Simulation summary

DFT-r2SCAN gives KSbS$_{2}$ in C2/c a total (electronic + ionic) dielectric constant of 16.1.
DFT-PBE gives a phosphorus-on-sulfur substitution in ordered Hg$_{0.5}$Cd$_{0.5}$S$_{0.5}$Te$_{0.5}$ in P$\bar{4}$m2 (1 in 8) a ΔE$_{sub}$ of 1.32 eV.
MACE-MPA-0 (machine-learned potential) predicts that NaInSe$_{2}$ in R$\bar{3}$m has a volume of 24.7 A^3/atom. As measured, NaInSe2 (R-3m) has a volume of 23.79 Å³/atom (diffraction).
PBE+D3(BJ) predicts that As$_{2}$SSe$_{2}$ in Cm has an effective mass of electrons of 0.16 m₀.
PBE+D3(BJ) predicts that Pt$_{3}$Se$_{4}$Te$_{2}$ in P3m1 has a lattice parameter a of 3.875 Å, a lattice parameter c of 14.55 Å, a density of 10.15 g/cm^3, a mean NN distance of 2.581 Å and an average interlayer spacing of 14.55 Å.
PBE+D3(BJ) predicts that ordered SnS$_{1.5}$Te$_{0.25}$Se$_{0.25}$ in Cm (remark: doubtful: it includes the strain energy of another functional's geometry) has a mixing energy relative to Sn$_{2}$S$_{3}$Se and Sn$_{2}$S$_{3}$Te in the Ima2 structure of 0.830 meV atom⁻¹.
B3LYP predicts that a tantalum-on-tin substitution in SnSSe in P$\bar{3}$m1 (25% Ta) (remark: doubtful) has a total magnetic moment per cell of 0.375 μB and a max. atomic spin moment m$_{s}$ of 0.294 μB.
DFT-PBEsol gives Sr$_{2}$CuO$_{3}$ in Immm a formation energy of -2.18 eV/atom.